Computed values

Task: estimate the GGA-PBE result for a 2D form of TiVS4 (with the lattice vectors of HfVS4).
Answer: magnetic moment per atom 0.17 μB/atom

Q: What does GGA-PBE give for monoclinic Ba2BiTaO6?
A: The minimum nearest-neighbour distance for Bi is 2.367 angstrom.

Task: estimate the GGA-PBEsol result for ZrO2 (Pca21) (-1.2% uniaxial strain parallel to [001]).
Answer: strain energy per atom 1.661 meV per atom and uniaxial tensile stress (negative in compression) -3.627 GPa

Task: estimate the GGA-PBE result for Bi (P4/nmm).
Answer: average volume per atom 35.1 Å³ per atom
Experiment gives Bi (R-3m) a volume of 35.07 Å³/atom (78 K, diffraction).

Q: What does PET-OMat-S (machine-learned potential) give for WMoIrAg (Pmm2) (-1.6% uniaxial strain parallel to [100])?
A: The strain energy per atom is 4.266 meV per atom and the uniaxial tensile stress (negative in compression) is -5.621 GPa.

Q: What does rVV10 give for CrBr2 (C2/m) (under an applied pressure of 6 GPa) (remark: not the ground state)?
A: The largest Br–ligand distance in the first coordination shell is 2.534 angstrom and the change in cell volume is -16.23 %.

Task: estimate the GGA-PBE result for LiPSe2 (C2/m).
Answer: G_Hill 12.36 GPa, aggregate Young's modulus Y (VRH) 30.04 GPa, ΔE (vs. Cc phase) 25.68 meV per atom, Poisson's ratio νH in the Hill approximation 0.216, longitudinal wave velocity of the polycrystalline aggregate 3.032 km/s and speed of sound (shear waves, polycrystal) 1.826 km/s

Q: What does GGA-PBE give for MnGa4 (Im-3m) (-3% uniaxial strain along [110], other dimensions held)?
A: The largest atomic spin magnetic moment is 1.110 μB, the strain energy per atom is 9.087 meV per atom and the uniaxial tensile stress (negative in compression) is -5.664 GPa.
Measurements on MnGa4 (Im-3m) find an ordered moment of 0.8 μB (for Mn, at 1.5 K, by neutron powder diffraction, on a polycrystal).

Task: estimate the GGA-PBE result for InGa3As2Sb2 (Cmm2) (+1% biaxial strain parallel to (001)).
Answer: lowest zone-center optical phonon frequency (negative if imaginary) 50.75 cm^-1

Q: What does r²SCAN give for W3MoGeSi7 (Amm2)?
A: The largest Ge–ligand distance in the first coordination shell is 2.672 angstrom.

Q: What does GGA-PBEsol give for W3CrO12 (R-3) (remark: doubtful: it includes the strain energy of another functional's geometry)?
A: The formation energy per atom is -1.92 eV atom⁻¹.

Task: estimate the PBEsol+D3(BJ) result for CaZn2P2 (P-3m1) (+2% biaxial strain in the (0001) plane, other dimensions held).
Answer: hole effective mass (harmonic mean over directions) 0.240 m_0, strain energy per atom 8.612 meV per atom and direction-averaged in-plane stress σip (positive for tension) 4.008 GPa

Q: What does GGA-PBEsol give for chalcostibite-type CuSbSe2?
A: The hole effective mass (harmonic mean over directions) is 0.983 m_0.

Task: estimate the DFT-LDA result for Na5YSe2S2 (P21).
Answer: hole effective mass (harmonic mean over directions) 1.711 m_0

Task: estimate the MACE-MPA-0 (machine-learned potential) result for La2YLuO6 (P3m1).
Answer: elastic stiffness coefficient c11 176.7 GPa, elastic stiffness coefficient c12 141.2 GPa, elastic stiffness coefficient c13 79.42 GPa, elastic stiffness coefficient c33 144.6 GPa and elastic stiffness coefficient c44 55.43 GPa

Task: estimate the r²SCAN result for a 2D form of Sb (remark: doubtful: it relaxed to a cell whose proportions differ from the given one's by over 8%).
Answer: VBM depth below vacuum 4.29 eV

Q: What does GGA-PBE give for SnPtS4 (P2/m) (-2% biaxial strain parallel to (100)) (remark: doubtful: it includes the strain energy of another functional's geometry)?
A: The strain energy per atom is 17.18 meV per atom.

Q: What does GGA-PBE give for zinc-blende CdS (+1% uniaxial strain parallel to [111])?
A: The lowest zone-center optical phonon frequency (negative if imaginary) is 215.6 cm^-1.

Task: estimate the r²SCAN result for CrMoN2 (P-3m1) (under an applied pressure of 2 GPa) (remark: doubtful).
Answer: average volume per atom 9.0 Å³ per atom

Task: estimate the PET-OMAD-S (machine-learned potential) result for GaBSb2 (P-4m2).
Answer: elastic stiffness coefficient c44 48.07 GPa, Poisson's ratio νH in the Hill approximation 0.267, empirically predicted hardness HV 5.765 GPa, longitudinal wave velocity of the polycrystalline aggregate 4.505 km/s, speed of sound (shear waves, polycrystal) 2.539 km/s and Debye temperature from elastic wave velocities 296.9 K

Task: estimate the GGA-PBEsol result for L12 MnPt3 (Pm-3m).
Answer: elastic stiffness coefficient c44 135.2 GPa, largest atomic spin magnetic moment 3.705 μB, Poisson's ratio νH in the Hill approximation 0.314, longitudinal wave velocity of the polycrystalline aggregate 4.652 km/s, speed of sound (shear waves, polycrystal) 2.421 km/s and Debye temperature from elastic wave velocities 330.6 K
Experiment gives it an ordered moment of 3.6 μB (for Mn).

Task: estimate the PBE0 result for ZrGe5N8 (R-3m).
Answer: calculated direct band gap 3.087 eV

Q: What does GGA-PBEsol give for HfNbO4 (R-3m) (-1% biaxial strain in the (0001) plane)?
A: The average volume per atom is 10.3 Å³ per atom.

Task: estimate the GGA-PBE result for H2Sb2HfO6 (P-3m1) (remark: doubtful: it includes the strain energy of another functional's geometry).
Answer: formation energy per atom -1.24 eV atom⁻¹

Q: What does HSE06@PBE give for a sheet of Ga4Te2SeS (+2% uniaxial strain along a shortest lattice vector) (remark: doubtful)?
A: The VBM depth below vacuum is 5.98 eV.

Q: What does MACE-MPA-0+D3(BJ) (machine-learned potential) give for Hg2TeO3 (Pma2) (at 1.5 GPa) (remark: doubtful)?
A: The average volume per atom is 17.6 Å³ per atom.
Measurements on Hg2TeO3 (Pma2) at ambient pressure find a volume of 19.69 Å³/atom (diffraction).

Q: What does GGA-PBE give for Ba2ZrTiO6 (Amm2) (+3% biaxial strain parallel to (001))?
A: The average volume per atom is 15.2 Å³ per atom.

Q: What does MACE-MPA-0+D3(BJ) (machine-learned potential) give for Al4HfTiO10 (Amm2)?
A: The G_Hill is 91.11 GPa, the aggregate Young's modulus Y (VRH) is 234.1 GPa, the Poisson's ratio νH in the Hill approximation is 0.284, the longitudinal wave velocity of the polycrystalline aggregate is 7.933 km/s, the speed of sound (shear waves, polycrystal) is 4.354 km/s and the Debye temperature from elastic wave velocities is 656.3 K.

Task: estimate the r²SCAN result for CaIn2 (P63/mmc) (+2.4% biaxial strain in the (0001) plane).
Answer: average volume per atom 28.1 Å³ per atom

Task: estimate the DFT-LDA result for famatinite Cu3SbS4 (I-42m) (+1.5% biaxial strain parallel to (100)).
Answer: near-Fermi-level density of states (DOS, window half-width ≈ 0.2 eV) 0.278 states/eV per atom, strain energy per atom 2.300 meV per atom and direction-averaged in-plane stress σip (positive for tension) 1.298 GPa

Q: What does DFT-LDA give for TiSiC2 (P3m1) (remark: doubtful)?
A: The me* is 0.75 m_0.

Q: What does GGA-PBEsol give for BaBiO2Br (I4mm) (-2% uniaxial strain parallel to [110])?
A: The mean lateral strain ε_lat is 0.522 %.